DFT results

compound & space group & case & method & remark & result & lab value \\
\hline
orthorhombic Ta$_2$O$_5$ & #65 & - & MS2 & - & computed smallest direct gap 2.895 eV & Ta2O5 (Amm2): band gap 4.0 eV (powder, diffuse reflectance) \\
tetragonal NbTaO$_5$ & #107 & - & DFT-PBE & - & computed smallest direct gap 1.196 eV & - \\
HgPtSb & P4/nmm & at 1.5 GPa & DFT-r2SCAN & - & volume 20.5 Å³/atom & - \\
monoclinic Sc$_2$MgGeO$_6$ & #14 & under 10 GPa pressure & DFT-r2SCAN & without LO-TO splitting & top optical phonon 750 cm-1 & - \\